DFT results

[BEEF-vdW] triclinic ZnIn₃PTe₂Se₂ in P1, #1: volume = 31 Å³/atom
[PET-OMAD-S+D3(BJ) (machine-learned potential)] orthorhombic Al₂Te₅ in Cmc2₁, #36, +1% (001) biaxial strain: volume = 29 Å³/atom
[DFT (LDA)] trigonal ordered Ge₀.₁₂₅Si₀.₈₇₅ in P3m1, #156, -1% (10-10) biaxial strain: volume = 20 Å³/atom
[hybrid DFT (HSE06)] rhombohedral La₂Rh in R-3m, #166, -1.6% (0001) biaxial strain: volume = 33 Å³/atom
[DFT-PBEsol] cubic VCr in Pm-3m, #221: volume = 12 Å³/atom
[DFT (r2SCAN)] Ta in Im-3m, -1% uniaxial strain along [001]: volume = 18 Å³/atom; vs experimental value: unstrained Ta (Im-3m): volume 18.06 Å³/atom (diffraction)
[DFT (r2SCAN)] orthorhombic NaLiCa₂AsP in Pmm2, #25, 1/1 superlattice: volume = 25 Å³/atom
[SevenNet-l3i5 (machine-learned potential)] SrZrO2Te in P4mm: volume = 22 Å³/atom
[DFT (r2SCAN)] PbSbO2I in Cmcm: volume = 22 Å³/atom
[DFT (LDA)] cubic HfPtCu₄ in F-43m, #216: volume = 13 Å³/atom
[DFT-PBEsol] hexagonal ScInS₂ in P6₃/mmc, #194: volume = 21 Å³/atom
[LAK] trigonal InBNP in P3m1, #156, 10 GPa: volume = 13 Å³/atom